Simulation summary

brunogeierite (GeFe$_{2}$O$_{4}$), 3 GPa
functional: DFT-HSE06
largest on-site spin moment: 3.484 μ_B
experimental value: GeFe2O4 (Fd-3m): ordered moment 3 μB (for Fe, give or take 0.1, in a non-coplanar order with six propagation vectors, by neutron diffraction, on a single crystal)

tetragonal TiVO$_{4}$ in I$\bar{4}$m2
functional: DFT-HSE06
largest on-site spin moment: 0.890 μ_B

orthorhombic gadolinium scandate, uniaxial [010] strain of -0.8%
functional: DFT-PBEsol
largest on-site spin moment: 6.782 μ_B
total energy per atom referenced to zero strain: 0.515 meV atom⁻¹
axial stress under uniaxial loading (tensile positive): -1.484 GPa

tetragonal CsRbMnHgF$_{6}$ in P4$_{2}$/mmc
functional: DFT-PBEsol
remark: doubtful
largest on-site spin moment: 4.195 μ_B
energy per atom referenced to the F$\bar{4}$3m atomic arrangement: 73.60 meV atom⁻¹

monoclinic VCl$_{2}$ (vanadium dichloride) in C2/m
functional: r2SCAN+rVV10
largest on-site spin moment: 2.568 μ_B

orthorhombic BaEuCuSi$_{3}$ in Fddd
functional: PBE+U
largest on-site spin moment: 6.730 μ_B

orthorhombic RbCo$_{2}$F$_{5}$ in Imma
functional: PBE+U
largest on-site spin moment: 2.790 μ_B

monoclinic NaFeO$_{2}$ (sodium ferrite) in C2/m
functional: AM05
largest on-site spin moment: 3.600 μ_B
experimental value: NaFeO2 (β, Pna21): ordered moment 4.2 μB (for Fe, 290 K)

monoclinic MnI$_{2}$ (manganese iodide) in C2/m, uniaxial [010] strain of +1.6%
functional: SCAN
largest on-site spin moment: 4.456 μ_B
experimental value: unstrained MnI2 (CdI2 type, P-3m1): ordered moment 4.6 μB (for Mn, helimagnetic phase)

hexagonal MnTe (manganese(II) telluride) in P6$_{3}$/mmc
functional: DFT-r2SCAN
largest on-site spin moment: 4.133 μ_B
experimental value: ordered moment 5 μB (NiAs type, for Mn)

monoclinic CrPtTe$_{4}$ in P2/m, 8 GPa
functional: DFT-HSE06
largest on-site spin moment: 3.140 μ_B

rhombohedral Ca$_{3}$Mn$_{2}$Al$_{7}$ in R$\bar{3}$m
functional: DFT-PBE
largest on-site spin moment: 3.020 μ_B

cubic gadolinium aluminate
functional: DFT-PBE
largest on-site spin moment: 6.769 μ_B
experimental value: GdAlO3 (Pnma): ordered moment 6.1 μB (for Gd, below 0.83 of the Néel temperature, neutron diffraction)

rhombohedral MnHfO$_{3}$ in R3c
functional: DFT-PBE
largest on-site spin moment: 4.369 μ_B

rhombohedral Rb$_{4}$SrNi$_{3}$F$_{12}$ in R$\bar{3}$m
functional: PBE+U
largest on-site spin moment: 1.830 μ_B

monoclinic Sr$_{4}$Mn$_{9}$O$_{17}$ in C2
functional: PBE+U
largest on-site spin moment: 4.400 μ_B

orthorhombic Sc$_{2}$CrO$_{5}$ in Cmc2$_{1}$
functional: DFT-r2SCAN
largest on-site spin moment: 2.110 μ_B

RuCoRh in I4mm, on the lattice of RuCoNi
functional: DFT-PBEsol
remark: doubtful
largest on-site spin moment: 0.184 μ_B

orthorhombic VWTi$_{2}$O$_{8}$ in Pmmm
functional: DFT (LDA)
largest on-site spin moment: 0.868 μ_B

MgMnAlO4 in Imma
functional: PBE+U
largest on-site spin moment: 3.840 μ_B

tetragonal VMoO$_{5}$ (vanadyl molybdate) in P4/n
functional: PBE+U
largest on-site spin moment: 1.040 μ_B
experimental value: ordered moment 0.41 μB (for V, 2 K, neutron powder diffraction)

rutile manganese difluoride
functional: DFT-PBEsol
largest on-site spin moment: 4.523 μ_B
experimental value: ordered moment 5.12 μB (for Mn, neutron powder diffraction)

Fe3AsO7 in R3m, spins alternating (0001) planes
functional: HSEsol
largest on-site spin moment: 4.146 μ_B

orthorhombic Co$_{3}$CAs in Cmcm
functional: DFT-PBE
largest on-site spin moment: 0.000 μ_B

Sr2HfMnO6 in P4/mmm
functional: DFT-r2SCAN
remark: not the ground state
largest on-site spin moment: 2.842 μ_B

trigonal VBr$_{2}$ (vanadium(II) bromide) in P$\bar{3}$m1
functional: DFT-r2SCAN
remark: not the ground state
largest on-site spin moment: 2.573 μ_B

monoclinic CsCoF$_{3}$ in C2
functional: DFT-r2SCAN
largest on-site spin moment: 2.770 μ_B

orthorhombic VNbO$_{4}$ in Pmma, FM spin arrangement
functional: DFT-PBEsol
largest on-site spin moment: 1.150 μ_B

trigonal TlCdFeF$_{6}$ in P$\bar{3}$1c
functional: PBE+U
largest on-site spin moment: 4.410 μ_B

rhombohedral MnS$_{2}$ (manganese disulfide) in R$\bar{3}$m
functional: DFT-r2SCAN
largest on-site spin moment: 3.064 μ_B
experimental value: MnS2 (pyrite, Pa-3): ordered moment 5 μB (for Mn)

CsVI3 in P63/mmc, spins alternating (0001) planes
functional: DFT-PBEsol
largest on-site spin moment: 2.410 μ_B
energy relative to the solution obtained from ferromagnetic initial spins: -141.3 meV per V atom
experimental value: CsVI3 (P63/mmc): ordered moment 1.64 μB (for V, neutron diffraction)

NiO8Cl2, sheet, +1% biaxial strain in its plane
functional: RPBE+U
largest on-site spin moment: 1.842 μ_B